{"formula": "Zr30Nb6C35Cl", "sg": "Cm", "case": "no spin", "xc": "r2SCAN", "formation energy [eV/atom]": -0.96}
{"formula": "ThCu2Ge2", "sg": "I4/mmm", "xc": "PBEsol", "formation energy [eV/atom]": -0.53}
{"formula": "BeAl2SiN4", "sg": "I-42m", "xc": "HSE06+D3", "formation energy [eV/atom]": -1.45}
{"formula": "BaAs2S4", "sg": "P21/c", "xc": "r2SCAN+rVV10", "formation energy [eV/atom]": -0.90}
{"formula": "Bi3InTe6", "sg": "R-3m", "xc": "r2SCAN+rVV10", "formation energy [eV/atom]": -0.29}
{"formula": "Nb2ReB2", "sg": "P4/mbm", "xc": "r2SCAN", "formation energy [eV/atom]": -0.73}
{"formula": "Mg3UN4", "sg": "P2/c", "xc": "HSE06", "formation energy [eV/atom]": -1.19}
{"formula": "Sr2ZnAl3", "sg": "Cm", "xc": "r2SCAN", "formation energy [eV/atom]": -0.29}
{"formula": "Tb16GaP15", "sg": "Im-3m", "xc": "r2SCAN", "formation energy [eV/atom]": -1.77}
{"formula": "rhombohedral LaOF", "xc": "r2SCAN", "formation energy [eV/atom]": -4.17, "experimental value": "formation enthalpy -1211 kJ/mol (powder, 298 K, oxide melt drop solution calorimetry)"}
{"formula": "α-BaAl2Ge2", "xc": "r2SCAN+rVV10", "formation energy [eV/atom]": -0.51}
{"formula": "C5N4", "sg": "R3c", "xc": "r2SCAN+rVV10", "formation energy [eV/atom]": 0.74}
{"formula": "L12 DyAl3", "xc": "r2SCAN", "formation energy [eV/atom]": -0.46}
{"formula": "Li4SrP2", "sg": "R-3m", "xc": "r2SCAN+rVV10", "formation energy [eV/atom]": -0.96}
{"formula": "SrPdIn4", "sg": "Cmcm", "xc": "r2SCAN", "formation energy [eV/atom]": -0.55}
{"formula": "Ca5Ti2N6", "sg": "C2/c", "xc": "r2SCAN", "formation energy [eV/atom]": -1.37}
{"formula": "Cs12PdIr3F28", "sg": "Immm", "xc": "r2SCAN", "formation energy [eV/atom]": -2.50}
{"formula": "Zr3Pd12Cd", "sg": "P4/mmm", "xc": "r2SCAN", "formation energy [eV/atom]": -0.74}
{"formula": "1T-SnSe2", "sg": "P-3m1", "xc": "rev-vdW-DF2", "formation energy [eV/atom]": -0.34, "experimental value": "formation enthalpy -121.34 kJ/mol"}
{"formula": "Sr3HfSn12O16", "sg": "P1", "xc": "r2SCAN", "formation energy [eV/atom]": -1.75}
{"formula": "Be8Sn7SiAs12P4", "sg": "P1", "xc": "r2SCANh", "formation energy [eV/atom]": -0.27}
{"formula": "TaN", "sg": "P-62m", "xc": "revTPSS", "formation energy [eV/atom]": -1.22, "experimental value": "TaN (phase not stated): formation enthalpy -252 kJ/mol, or -1.31 eV/atom (298 K)"}
{"formula": "KLaSiS4", "sg": "P21", "xc": "r2SCAN", "formation energy [eV/atom]": -1.70}
{"formula": "BaMn4O8", "sg": "I4/m", "xc": "r2SCAN", "formation energy [eV/atom]": -2.23}